When MnFe₃ [Pm3̄m] is calculated with RPA@r2SCAN (remark: doubtful), the mixing enthalpy (reference states: Fe and Mn, both in space group Fm3̄m) is -4.795 meV/atom. We ran PBEsol on HSE06 bands+SOC on MgCdSe2 [R3m] and found that its μn (directional avg., T = 300 K) is 419.3 cm2/V·s, its ab-plane electron mobility μe at T = 300 K is 424.2 cm2/V·s, its electron mobility μe in the c direction at 300 K is 409.5 cm2/V·s, its longitudinal electron mobility (parallel to stress, 300 K) is 409.5 cm2/V·s, its mean electron mobility transverse to the applied stress at 300 K is 424.2 cm2/V·s and its one-third of the trace of the hole mobility tensor at 300 K is 37.28 cm2/V·s. When Ba₂MgP₂ [Cmc2₁] is calculated with r2SCAN+D4, the conduction-band effective mass is 0.46 m_e. We ran DFT (LDA) on SrAuH₃ [R3m] (remark: doubtful: it relaxed to a cell whose proportions differ from the given one's by over 8%) and found that its heat of formation is -0.45 eV per atom. When ordered Si₀.₁₂₅Ge₀.₈₇₅ [P4̄m2] (at 8 GPa) is calculated with DFT-HSE06, the volume per atom is 20.7 Å^3/atom. When Ca2SnO4 (Pbam) is measured, the band gap is 5.05 eV. We ran M06-SX on dicalcium stannate [I4/mmm] and found that its calculated minimum vertical band gap is 5.462 eV. When HfTiSi [Ima2] is calculated with DFT-PBEsol, the softest optical mode frequency at q = 0 (negative if unstable) is 119.0 cm-1. In the lab, C (P63/mmc) shows a = 2.46, c = 6.74 Å (graphite) and a density of 3.51 g/cm³ (hexagonal diamond, theoretical density). We ran r2SCAN+rVV10 on graphite (carbon) [P6₃/mmc] and found that its a is 2.455 angstrom, its cell parameter along the c axis is 6.674 angstrom, its calculated density is 2.290 g cm⁻³, its average nearest-neighbour interatomic distance is 1.418 angstrom, its shortest center-to-vertex distance in the C coordination polyhedron is 1.418 angstrom and its largest C–ligand distance in the first coordination shell is 1.418 angstrom. When CoWF₆ [R3̄] is calculated with MVS, the magnetic moment per atom is 0.12 μB/atom. Measurements on SrO2 (tetragonal, I4/mmm) at ambient pressure find a density of 4.71 g/cm³ (X-ray density). When strontium dioxide [Immm] (at 7.5 GPa) is calculated with DFT-HSE06, the a is 4.143 angstrom, the b-axis lattice constant is 4.271 angstrom, the cell parameter along the c axis is 4.802 angstrom, the calculated density is 4.675 g cm⁻³, the average nearest-neighbour interatomic distance is 1.812 angstrom and the shortest center-to-vertex distance in the Sr coordination polyhedron is 2.501 angstrom. We ran DFT-r2SCAN on In₂SiS [I4̄2d] and found that its heat of formation is -0.28 eV per atom. Measurements on unstrained SrO (rock salt, Fm-3m) find a density of 4.99 g/cm³ (300 K, X-ray density). When NaCl-type strontium monoxide (+0.5% [110] uniaxial strain) is calculated with DFT-r2SCAN, the calculated density is 4.969 g cm⁻³, the average nearest-neighbour interatomic distance is 2.582 angstrom, the shortest center-to-vertex distance in the Sr coordination polyhedron is 2.582 angstrom, the largest Sr–ligand distance in the first coordination shell is 2.589 angstrom and the average lateral strain is -0.123 %. When Cd₄SeS₂Te [Pm] is calculated with Stillinger-Weber (force field), the aggregate shear-wave velocity VS is 2.405 km s⁻¹ and the Debye characteristic temperature from elastic data is 263.1 K. We ran DFT-PBEsol on ordered Ga₀.₅In₀.₅Se [R3m] and found that its heat of formation is -0.38 eV per atom. When CdSiP2 (I-42d) is measured, the band gap is 2.2 eV. When chalcopyrite cadmium silicon diphosphide is calculated with PBE0, the calculated band gap Eg is 2.68 eV. We ran BEEF-vdW on ordered MgS₀.₅Te₀.₅ [P3m1] and found that its volume per atom is 28.6 Å^3/atom. We ran DFT-HSE06 on MgTl₂SiSe₄ [I4̄2m] (same cell size and shape as MgTl₂SiTe₄) and found that its average nearest-neighbour interatomic distance is 2.662 angstrom and its ⟨d⟩ from the Se site to its 2 NNs is 2.510 angstrom. When CaFeBiHfO6 [R3] is calculated with r2SCAN+rVV10 (remark: not the ground state), the harmonic mean of the directional hole effective masses is 1.864 m_e, the maximum local spin moment is 4.004 Bohr magnetons and the ΔH_mix relative to CaBi₂HfO₆ (R3) and CaFe₂HfO₆ (R3) is 22.31 meV/atom. When RbCs2TeH [P4/mmm] is calculated with DFT-PBEsol, the volume per atom is 37.3 Å^3/atom. When Ba2O [P4/nmm] is calculated with PBEsol+D3(BJ), the volume per atom is 36.6 Å^3/atom. When Cd₃ZnS₃Te [Pm] (+0.5% isotropic strain within the (010) plane) is calculated with DD-r2SCANH, the calculated band gap Eg is 2.12 eV. We ran DFT-PBEsol on Ag₂ZnGeTe₄ [I4̄2m] and found that its incompressibility is 49 GPa. We ran DFT-PBEsol on SrRhGa [P4/nmm] and found that its electronic DOS in a window of about ±0.2 eV centered on the Fermi energy is 0.310 states/eV per atom, its Hill shear modulus is 28.51 GPa, its aggregate Young's modulus Y (VRH) is 69.47 GPa, its c11 is 107.6 GPa, its c12 is 36.83 GPa and its c13 is 22.09 GPa. When NaLiSnO₃ [C2] is calculated with AM05 (remark: doubtful), the harmonic mean of the directional hole effective masses is 2.758 m_e.